1. 4H-CdI2: SevenNet-0+D3(BJ) (machine-learned potential) volume 35.6 Å3/atom [experiment: CdI2 (P3m1): volume = 35.47 Å³/atom (diffraction)]